formula & symmetry & system & functional & result & observed \\
\hline
Bi$_4$O$_4$Se$_3$ & Amm2 & $\mathrm{As_{Se}}$ & the study of a defect (r2SCAN, against HSE06's band edges) & defect formation energy at mid-gap on the lowest-energy site under the most favorable growth conditions 2.25 eV & - \\
BiSbTe$_2$S & R3m & - & optB86b-vdW & net magnetic moment μ 0.0 μB/atom & - \\
irarsite (IrAsS) & P2$_1$3 & $\mathrm{V_{As}}^{×}$, As-rich limit & r²SCAN & ΔE$_f$ 4.7 eV & - \\
LiAgGa$_2$Te$_4$ & I$\bar{4}$ & - & DD-RSH-CAM with spin-orbit coupling & theoretical DD-RSH-CAM E$_g$(min. direct) − E$_g$(fundamental) 0.00 eV & - \\
hexagonal Ta$_2$N (11$\bar{2}$1) surface & P$\bar{3}$1m & alternative slab cut & r²SCAN & surface energy 2.5 J/m2 & - \\
HfNbC & P4/nmm & - & r²SCAN & shear modulus G 96 GPa; Young's modulus of elasticity 247 GPa & - \\
Zr$_{16}$Ta$_8$CuC$_{16}$ & P$\bar{1}$ & treated as non-magnetic & r²SCAN & atomic volume 15 Å³/atom & - \\
CaAl2Si2-type BaMg$_2$As$_2$ & - & - & r²SCAN & density ρ 4.10 g/cc; energy above the convex hull of competing phases -120 meV/atom & - \\
LaHSiO$_3$ (11$\bar{2}$2) surface & P$\bar{6}$2c & - & r²SCAN & surface energy 1.1 J/m2 & - \\
LaCoGe$_3$ & I4mm & - & r2SCAN+rVV10 & shear modulus G 62 GPa; Young's modulus of elasticity 155 GPa & - \\
Sr2PH & R-3m & - & r2SCAN+rVV10 & net magnetic moment μ 0.0 μB/atom & - \\
Cu4TiTe4 & R3m & - & r²SCAN & net magnetic moment μ 0.0 μB/atom & - \\
silicocarnotite-type Ca$_3$Y$_2$Si$_3$O$_{12}$ & - & - & r²SCAN & density ρ 3.66 g/cc; energy above the convex hull of competing phases 8 meV/atom; cohesive energy per atom 6.58 eV per atom & - \\
Y$_2$ZnSi$_3$ & Fddd & - & r²SCAN & density ρ 4.78 g/cc; energy above the convex hull of competing phases 21 meV/atom; cohesive energy per atom 4.65 eV per atom; electronic density of states at the Fermi level N(E$_F$) 0.21 per eV per atom & - \\
Ba$_{24}$Zr$_5$WO$_{36}$ (1$\bar{1}$0) surface & P$\bar{3}$ & - & r²SCAN & ionization potential 1.7 eV & - \\
L12 ZrAl3 & Pm-3m & - & r²SCAN & shear modulus G 73 GPa; Young's modulus of elasticity 180 GPa & ZrAl3 (I4/mmm): Young's modulus 200 GPa (295 K, Berkovich nanoindentation) \\
Li6V2O7 & P-1 & - & HSE & theoretical smallest direct gap 3.02 eV & - \\
Au$_3$Sn$_4$ & R$\bar{3}$m & - & r2SCAN+rVV10 & density ρ 10.72 g/cc; energy above the convex hull of competing phases 23 meV/atom; cohesive energy per atom 3.72 eV per atom; electronic density of states at the Fermi level N(E$_F$) 0.34 per eV per atom & - \\
Mg$_2$IrGa & P6$_3$/mmc & - & r²SCAN & bulk modulus B 104 GPa & - \\
monoclinic FeGe (100) surface & - & sites: 1 & RPA, on RPBE's structures & adsorption energy ΔE$_{ads}$ of O at the random-phase approximation (RPA) level 0.52 eV & - \\
GdZrNi$_2$As$_2$ & P$\bar{3}$m1 & - & r²SCAN & shear modulus G 68 GPa; Young's modulus of elasticity 175 GPa & - \\
Pd$_5$SnSi & P4/mmm & - & r²SCAN & density ρ 10.29 g/cc; energy above the convex hull of competing phases -21 meV/atom; cohesive energy per atom 4.67 eV per atom; electronic density of states at the Fermi level N(E$_F$) 0.15 per eV per atom & - \\
CaAl$_2$As$_2$O$_7$ & R$\bar{3}$c & - & r²SCAN & net magnetic moment μ 0.0 μB/atom & - \\
2H-GaAs & - & - & HSE06 with spin-orbit coupling where it matters, at 300 K & valence-band DOS effective mass m$_d$* from HSE06 0.33 m₀ & - \\
LaRu$_3$B$_2$ & P6/mmm & - & GGA-PBEsol & net magnetic moment μ 0.0 μB/atom & - \\
Pb$_3$SnTe$_4$ & R$\bar{3}$m & - & r2SCAN+rVV10 & density ρ 7.69 g/cc; energy above the convex hull of competing phases 3 meV/atom; cohesive energy per atom 3.26 eV per atom & - \\
Bi2O2(SO3) & Pc & - & r2SCAN+rVV10 & net magnetic moment μ 0.0 μB/atom & - \\
CdIBr & R3m & - & HSE & theoretical smallest direct gap 3.18 eV; theoretical E$_g$^SOC 2.80 eV & - \\
MgZn4Te5 & P3m1 & - & r2SCAN+rVV10 & shear modulus G 21 GPa; Young's modulus of elasticity 55 GPa & - \\
TaRu$_3$ (211) surface & Pm$\bar{3}$m & - & r²SCAN & vacuum work function 4.4 eV & - \\
ordered Mg$_{0.2}$Cd$_{0.8}$S (210) surface & I$\bar{4}$ & - & r2SCAN+rVV10 & EA (semi-local DFT) 4.39 eV; depth of the valence band maximum below the vacuum level in semilocal DFT 6.37 eV & - \\
KOs$_2$O$_6$ & P$\bar{1}$ & - & r2SCAN+rVV10 & atomic volume 12 Å³/atom & KOs2O6 (Fd-3m): volume 14.25 Å³/atom (diffraction) \\